Compound & Symmetry & System & measured & Method & Atomic volume [Å³/atom] \\
\hline
MoW₃Si₈ & C2/m & uniaxial [100] strain of -2.25% & - & PET-MAD-S 1.6 (machine-learned potential) & 13 \\
MgZn3O4 & Pc & - & - & DFT-r2SCAN & 12 \\
bcc W & - & - & volume 15.85 Å³/atom (diffraction) & DFT-r2SCAN & 16 \\
NbZr₂N₃ & I4/mmm & - & - & SevenNet-0 (machine-learned potential) & 12 \\
HfO2 & P42/nmc & +2.4% uniaxial strain along [001] & unstrained HfO2 (P21/c): volume 11.53 Å³/atom (diffraction) & DFT-PBEsol & 11 \\
ZnMgO₂ & R3m & (0001) plane strained biaxially by +1.2% & - & rigid-ion Morse (force field) & 12 \\
Ga₂PAs & R3m & - & - & PET-OMat-S (machine-learned potential) & 22 \\
V & Im-3m & at 7.5 GPa & V (Im-3m) at ambient pressure: volume 13.78 Å³/atom (diffraction) & DFT-PBE & 13 \\
Ti₂CaBaO₆ & P4/mmm & uniaxial [100] strain of +0.75% & - & DFT-PBEsol & 12 \\
MoZrLiNaO₆ & R3 & - & - & PET-MAD-S 1.6+D3(BJ) (machine-learned potential) & 12 \\
Cs₂ClBr & P4/mmm & - & - & WC & 35 \\
InTi₂N MAX phase & - & uniaxial [112̄0] strain of -2.25% & - & DFT (LDA) & 14 \\
14H-SiC & P3m1 & (101̄0) plane strained biaxially by -3% & unstrained SiC (P3m1): volume 10.35 Å³/atom (diffraction) & MACE-MPA-0 (machine-learned potential) & 10 \\
cubic AlP & - & (111) plane strained biaxially by -0.8% & - & DFT-PBE & 21 \\
tetragonal HgAg₂I₄ & - & (001) plane strained biaxially by +2.4% & unstrained HgAg2I4 (I-4): volume 36.01 Å³/atom (diffraction) & DFT-PBEsol & 36 \\
TiZrO₄ & I4̄m2 & - & - & WC & 13 \\